[HSE06@PBE] ordered In0.25Al0.75N in Cm, No. 8, under uniaxial strain of +1% in the [001] direction: calculated band gap = 3.43 eV
[DFT-PBE] LiSbCr4O8 in Imm2, No. 44: net moment = 0.00 μB per atom
[r²SCAN+D4] KI3 in I4/mmm (remark: doubtful): density of states within about 0.2 eV of the Fermi level = 0.554 states/eV per atom
[DFT-PBEsol] ReMoS3Se, nanosheet, uniaxial ε = -0.75% along the shortest lattice translation: density of states within about 0.2 eV of the Fermi level = 0.445 states/eV per atom, energy relative to the unstrained cell = 0.587 meV/atom, uniaxial stress, positive in tension = -0.869 N/m
[PET-OMAD-S (machine-learned potential)] MoSSe, sheet, +2% biaxial strain in its plane: lowest optical phonon at the zone centre (negative if imaginary) = 200.1 cm⁻¹
[SevenNet-l3i5 (machine-learned potential)] ScTaO4 in Pc: volume = 11.3 Å³ per atom
[DFT-PBEsol] monoclinic MnCuO2, under uniaxial strain of -1.5% in the [010] direction: lattice constant a = 5.547 Å, lattice constant b = 2.832 Å, lattice constant c = 5.858 Å, density = 5.584 g/cm³, mean distance to the nearest neighbour = 1.846 Å, shortest distance from O to its first shell of neighbours = 1.821 Å [expt.: MnCuO2 (C2/m): a = 5.592, b = 2.883, c = 5.892 Å (on the paper's own axes); unstrained MnCuO2 (crednerite, C2/m): density 5.3 g/cm³]
[DFT-r2SCAN] CaMg2N2 (calcium magnesium nitride) in P-3m1, No. 164: volume = 13.1 Å³ per atom